First-principles data

Calculations on cubic lithium aluminum carbide (LiAlC) (F4̄3m, No. 216) with PBE0 yield a calculated band gap of 2.22 eV. With r²SCAN, we obtain for cubic yttrium nickel oxide (Y₂Ni₂O₇) (Fd3̄m, No. 227) a density of 5.73 g/cm³, an energy above competing phases of 16 meV/atom and a cohesive energy of 5.68 eV/atom. With r²SCAN, we obtain for monoclinic NdYBI₂Br₆ (C2, No. 5) a formation energy of -1.56 eV/atom. With r2SCANh, we obtain for Sr16Ca7AlTaW7O48 (P1) a magnetic moment of 0.00 μB/atom. Calculations on Cs2NiPt3Ge4 (C222) with r²SCAN yield an energy above competing phases of 34 meV/atom and a states at Fermi level of 0.38 per eV per atom. With r2SCAN+rVV10, we obtain for MgIn3Te4 (Pm-3m) a formation energy of -0.52 eV/atom. With B3LYP, we obtain for SnGeO4 (Cmmm) a volume of 10.9 Å³/atom. With r²SCAN, we obtain for monoclinic cerium zirconium oxide (Ce₂ZrO₆) (C2/c, No. 15) a density of 6.70 g/cm³ and a cohesive energy of 7.10 eV/atom. With r²SCAN, we obtain for the (110) facet of monoclinic calcium cadmium zinc antimonide (Ca₇CdZn₁₆Sb₁₆) (C2/m, No. 12) a surface energy of 0.44 J/m2. Calculations on triclinic scandium hafnium oxide (Sc₂HfO₅) (P1̄, No. 2) with r²SCAN yield an electronic permittivity by r2SCAN of 4.42. Calculations on RbNa2VO4 (I-42m) with r²SCAN yield a density of 3.27 g/cm³ and a cohesive energy of 4.72 eV/atom. Calculations on orthorhombic Hf₃N₄ (hafnium(IV) nitride) (Cmcm, No. 63) with r²SCAN yield a volume of 11.9 Å³/atom. Experimentally, Hf3N4 (I-43d) has a volume of 10.75 Å³/atom (diffraction). With r²SCAN, we obtain for the (114) facet of orthorhombic Mg₈TiHg₇ intermetallic (Pmm2, No. 25) (remark: on the second side of (114), next to Mg and Ti) an energy of H2's fragments side by side in r2SCAN of -0.51 eV. With r2SCAN+rVV10, we obtain for rhombohedral indium tungsten nitride (In₄W₆N₉) (R3m, No. 160) a volume of 12.4 Å³/atom. Calculations on cubic Lu₆Pd₁₆In₇ intermetallic (Fm3̄m, No. 225) with r²SCAN yield a density of 10.82 g/cm³, an energy above competing phases of 72 meV/atom, a cohesive energy of 4.50 eV/atom and a states at Fermi level of 0.45 per eV per atom. With HSE06, we obtain for tetragonal CaF₂ (calcium fluoride) (P4₂/mnm, No. 136) a formation energy of -4.03 eV/atom. In experiments on CaF2 (Fm-3m), the formation enthalpy is -1228 kJ/mol (298 K). With HSEsol, we obtain for triclinic gadolinium hafnium tantalum oxide (GdHf₆TaO₁₆) (P1, No. 1) (remark: the magnetic order is undecided) a largest atomic moment of 6.83 μB, a magnetisation of 0.30 T and a lead of parallel spins over the best other order of 0.0 meV per magnetic atom. Calculations on orthorhombic calcium lutetium germanide (Ca₃Lu₂Ge₅) (Pbcm, No. 57) with r²SCAN yield a magnetic moment of 0.00 μB/atom. Calculations on tetragonal Mn₂Pd₃Pb intermetallic (P4/nmm, No. 129) with r²SCAN yield a largest atomic moment of 4.09 μB, a magnetisation of 0.00 T, a size of the spin polarisation at Fermi level of 0.00 % and a lead of parallel spins over the best other order of -194 meV per magnetic atom. With r2SCAN+U, we obtain for monoclinic CaNdNiTaO₆ (P2₁, No. 4) a density of 7.14 g/cm³ and an energy above competing phases of -12 meV/atom. With r²SCAN, we obtain for trigonal magnesium titanium nitride (Mg₂Ti₃N₂) (P3̄m1, No. 164) a magnetic moment of 0.00 μB/atom. With r²SCAN, we obtain for rhombohedral scandium tungsten nitride (ScWN₃) (R3c, No. 161) a magnetic moment of 0.00 μB/atom. Calculations on monoclinic cadmium zinc beryllium telluride (CdZnBe₂Te₄) (Pc, No. 7) with r2SCAN+rVV10 yield a magnetic moment of 0.00 μB/atom. With HSE06, we obtain for Al2Te3 (I-42d) a calculated band gap of 3.10 eV. In the lab, Al2Te3 (phase not stated) shows a band gap of 2.4 eV. With r2SCAN+rVV10, we obtain for K2MgSiS4 (C2) a formation energy of -1.36 eV/atom. With r²SCAN, we obtain for orthorhombic BaZnF₄ (barium zinc fluoride) (Cmc2₁, No. 36) a calculated least direct gap of 5.44 eV. Calculations on cubic zinc rhodium telluride (Zn₁₅RhTe₁₆) (I4̄3m, No. 217) with r2SCAN+rVV10 yield a formation energy of -0.47 eV/atom. Calculations on orthorhombic CrFeCo₂ intermetallic (Ama2, No. 40) with r²SCAN yield a formation energy of 0.13 eV/atom. Calculations on orthorhombic LiAlTe₂ (lithium aluminum telluride) (Pna2₁, No. 33) with r2SCAN+rVV10 yield a formation energy of -0.82 eV/atom. Calculations on OsGa2 (Fddd) with HSE06 yield a calculated band gap of 1.28 eV. With r2SCAN+U+rVV10, we obtain for monoclinic MoO₃ (molybdenum trioxide) (P2₁/c, No. 14) a formation energy of -1.88 eV/atom. As measured, MoO3 (Pnma) has a formation enthalpy of -180 kcal/mol, or -1.95 eV/atom. Calculations on orthorhombic zirconium tungsten carbide (Zr₃WC₄) (Cmmm, No. 65) with r²SCAN yield a density of 8.60 g/cm³, an energy above competing phases of 59 meV/atom, a cohesive energy of 7.67 eV/atom and a states at Fermi level of 0.31 per eV per atom.